Computed values

[DFT (r2SCAN)] gold ruthenium oxide Au2RuO6 [P21/m, monoclinic] (remark: the magnetic order is undecided): largest site-resolved magnetic moment = 0.09 Bohr magnetons, μ0M = 0.00 T, magnitude of the spin polarisation of the Fermi-level density of states = 35 %, magnetic energy difference ΔE = E_other − EFM (lowest-energy other order) = 1.2 meV per magnetic atom
[DFT (r2SCAN)] zinc titanium telluride ZnTi2Te4 [C2/m, monoclinic]: largest site-resolved magnetic moment = 0.89 Bohr magnetons, μ0M = 0.13 T, magnitude of the spin polarisation of the Fermi-level density of states = 99 %, magnetic energy difference ΔE = E_other − EFM (lowest-energy other order) = 6 meV per magnetic atom
[DFT (r2SCAN)] barium silver manganese oxide BaAg2MnO6 [P1, triclinic] (remark: the magnetic order is undecided): largest site-resolved magnetic moment = 1.12 Bohr magnetons, μ0M = 0.08 T, magnitude of the spin polarisation of the Fermi-level density of states = 99 %, magnetic energy difference ΔE = E_other − EFM (lowest-energy other order) = 0.0 meV per magnetic atom
[DFT (r2SCAN)] FeLaO3 perovskite [Pnma, orthorhombic]: largest site-resolved magnetic moment = 3.80 Bohr magnetons, μ0M = 0.00 T, magnetic energy difference ΔE = E_other − EFM (lowest-energy other order) = -311 meV per magnetic atom [measured: ordered moment = 4.4 μB (for Fe, 110 K, neutron powder diffraction), saturation magnetisation = 0.008294 T (weak ferromagnetism of canted antiferromagnet)]
[DFT (r2SCAN)] CoNi7 intermetallic [P-6m2, hexagonal]: largest site-resolved magnetic moment = 2.07 Bohr magnetons, μ0M = 0.98 T, magnitude of the spin polarisation of the Fermi-level density of states = 81 %, magnetic energy difference ΔE = E_other − EFM (lowest-energy other order) = 54 meV per magnetic atom
[DFT (r2SCAN)] chromium manganese germanide Cr2MnGe [Pmmn, orthorhombic]: largest site-resolved magnetic moment = 3.74 Bohr magnetons, μ0M = 0.76 T, magnitude of the spin polarisation of the Fermi-level density of states = 12 %
[r2SCAN+rVV10] rhodium vanadium sulfide RhVS3 [R3m, rhombohedral]: largest site-resolved magnetic moment = 1.57 Bohr magnetons, μ0M = 0.14 T, magnetic energy difference ΔE = E_other − EFM (lowest-energy other order) = -41 meV per magnetic atom
[DFT (r2SCAN)] iron selenide FeSe [P4/nmm, tetragonal]: largest site-resolved magnetic moment = 3.07 Bohr magnetons, μ0M = 0.00 T, magnetic energy difference ΔE = E_other − EFM (lowest-energy other order) = -336 meV per magnetic atom
[r2SCAN+U] copper iron aluminum oxide Cu2FeAlO5 [Pna21, orthorhombic]: largest site-resolved magnetic moment = 3.91 Bohr magnetons, μ0M = 0.40 T, magnetic energy difference ΔE = E_other − EFM (lowest-energy other order) = -43 meV per magnetic atom
[DFT (r2SCAN)] LuMnB2 [Pnma]: largest site-resolved magnetic moment = 2.70 Bohr magnetons, μ0M = 0.00 T, magnitude of the spin polarisation of the Fermi-level density of states = 0.00 %, magnetic energy difference ΔE = E_other − EFM (lowest-energy other order) = -25 meV per magnetic atom
[DFT (r2SCAN)] BaMnSbSe4 [P21/c]: largest site-resolved magnetic moment = 3.65 Bohr magnetons, μ0M = 0.00 T, magnetic energy difference ΔE = E_other − EFM (lowest-energy other order) = -36 meV per magnetic atom
[r2SCAN+U] RuHfScNi3Ba6O18 [R3m, rhombohedral]: largest site-resolved magnetic moment = 1.49 Bohr magnetons, μ0M = 0.00 T, magnetic energy difference ΔE = E_other − EFM (lowest-energy other order) = -27.1 meV per magnetic atom
[DFT (r2SCAN)] indium iridium oxide In2IrO5 [P-1, triclinic]: largest site-resolved magnetic moment = 0.43 Bohr magnetons, μ0M = 0.00 T, magnetic energy difference ΔE = E_other − EFM (lowest-energy other order) = -16 meV per magnetic atom
[DFT (r2SCAN)] Ti5VCrBi intermetallic [Pmm2, orthorhombic]: largest site-resolved magnetic moment = 3.14 Bohr magnetons, μ0M = 0.00 T, magnitude of the spin polarisation of the Fermi-level density of states = 0.00 %
[r2SCAN+U] Co2As2O7 [C2, monoclinic]: largest site-resolved magnetic moment = 2.64 Bohr magnetons, μ0M = 0.00 T, magnetic energy difference ΔE = E_other − EFM (lowest-energy other order) = -10 meV per magnetic atom
[DFT (r2SCAN)] barium vanadium oxide Ba3V2O7 [P21/c, monoclinic] (remark: the magnetic order is undecided): largest site-resolved magnetic moment = 0.70 Bohr magnetons, μ0M = 0.10 T, magnetic energy difference ΔE = E_other − EFM (lowest-energy other order) = 1 meV per magnetic atom
[r2SCAN+U] CoF3 [C2/c]: largest site-resolved magnetic moment = 3.12 Bohr magnetons, μ0M = 0.00 T, magnetic energy difference ΔE = E_other − EFM (lowest-energy other order) = -108 meV per magnetic atom [measured: CoF3 (rhombohedral VF3 type, R-3c): ordered moment = 4.4 μB (for Co, neutron diffraction)]
[DFT (PBEsol)] Mn2GeC [P63/mmc, hexagonal]: largest site-resolved magnetic moment = 1.40 Bohr magnetons, μ0M = 0.00 T, magnitude of the spin polarisation of the Fermi-level density of states = 0.00 %, magnetic energy difference ΔE = E_other − EFM (lowest-energy other order) = -39 meV per magnetic atom
[DFT (r2SCAN)] GeRuSiO6 [P21, monoclinic]: largest site-resolved magnetic moment = 0.98 Bohr magnetons, μ0M = 0.00 T, magnitude of the spin polarisation of the Fermi-level density of states = 0.00 %
[r2SCAN+rVV10] Fe3Ni3Sb4 [P-4m2] (remark: the magnetic order is undecided): largest site-resolved magnetic moment = 2.79 Bohr magnetons, μ0M = 0.56 T, magnitude of the spin polarisation of the Fermi-level density of states = 30 %, magnetic energy difference ΔE = E_other − EFM (lowest-energy other order) = 0.0 meV per magnetic atom
[DFT (r2SCAN)] orthoferrite FeYbO3 (remark: the magnetic order is undecided): largest site-resolved magnetic moment = 3.76 Bohr magnetons, μ0M = 0.00 T, magnetic energy difference ΔE = E_other − EFM (lowest-energy other order) = -105 meV per magnetic atom [measured: saturation magnetisation = 0.0143 T (orthoferrite, weak net moment of canted antiferromagnet)]
[DFT (r2SCAN)] Fe2YSiC [Cmcm, orthorhombic]: largest site-resolved magnetic moment = 1.85 Bohr magnetons, μ0M = 0.00 T, magnitude of the spin polarisation of the Fermi-level density of states = 0.00 %, magnetic energy difference ΔE = E_other − EFM (lowest-energy other order) = -119 meV per magnetic atom
[DFT (r2SCAN)] gadolinium scandium oxide GdSc3O6 [Pnma, orthorhombic] (remark: the magnetic order is undecided): largest site-resolved magnetic moment = 6.86 Bohr magnetons, μ0M = 0.00 T, magnetic energy difference ΔE = E_other − EFM (lowest-energy other order) = 0.0 meV per magnetic atom
[DFT (r2SCAN)] ZrMnNi2Ga2 intermetallic [P-3m1, trigonal]: largest site-resolved magnetic moment = 3.87 Bohr magnetons, μ0M = 0.00 T, magnitude of the spin polarisation of the Fermi-level density of states = 0.00 %, magnetic energy difference ΔE = E_other − EFM (lowest-energy other order) = -80 meV per magnetic atom
[r2SCAN+U] strontium nickel oxide Sr4NiO5 [P-3m1, trigonal]: largest site-resolved magnetic moment = 1.48 Bohr magnetons, μ0M = 0.00 T, magnetic energy difference ΔE = E_other − EFM (lowest-energy other order) = -4 meV per magnetic atom
[DFT (r2SCAN)] manganese cobalt iridium silicide MnCoIrSi [P4/nmm, tetragonal]: largest site-resolved magnetic moment = 3.41 Bohr magnetons, μ0M = 1.19 T, magnitude of the spin polarisation of the Fermi-level density of states = 100 %, magnetic energy difference ΔE = E_other − EFM (lowest-energy other order) = 82 meV per magnetic atom
[r2SCAN+U] maricite-type VMnAgO4: largest site-resolved magnetic moment = 4.15 Bohr magnetons, μ0M = 0.00 T, magnetic energy difference ΔE = E_other − EFM (lowest-energy other order) = -5 meV per magnetic atom
[DFT (r2SCAN)] SrTaO7S [R-3m, rhombohedral] (remark: the magnetic order is undecided): largest site-resolved magnetic moment = 0.24 Bohr magnetons, μ0M = 0.09 T, magnitude of the spin polarisation of the Fermi-level density of states = 100 %, magnetic energy difference ΔE = E_other − EFM (lowest-energy other order) = 2 meV per magnetic atom
[DFT (r2SCAN)] manganese copper carbide Mn2Cu2C [P-3m1, trigonal] (remark: the magnetic order is undecided): largest site-resolved magnetic moment = 2.59 Bohr magnetons, μ0M = 0.00 T, magnitude of the spin polarisation of the Fermi-level density of states = 0.00 %, magnetic energy difference ΔE = E_other − EFM (lowest-energy other order) = -1.6 meV per magnetic atom
[DFT (r2SCAN)] MnCoPt intermetallic [Cm, monoclinic] (remark: the magnetic order is undecided): largest site-resolved magnetic moment = 4.00 Bohr magnetons, μ0M = 0.00 T, magnitude of the spin polarisation of the Fermi-level density of states = 0.00 %
[DFT (r2SCAN)] Mn2TiSiC2 [P63/mmc, hexagonal]: largest site-resolved magnetic moment = 2.00 Bohr magnetons, μ0M = 0.00 T, magnitude of the spin polarisation of the Fermi-level density of states = 0.00 %, magnetic energy difference ΔE = E_other − EFM (lowest-energy other order) = -24 meV per magnetic atom
[DFT (r2SCAN)] SrCoPd intermetallic [P4/nmm, tetragonal]: largest site-resolved magnetic moment = 2.00 Bohr magnetons, μ0M = 0.00 T, magnitude of the spin polarisation of the Fermi-level density of states = 0.00 %, magnetic energy difference ΔE = E_other − EFM (lowest-energy other order) = -6 meV per magnetic atom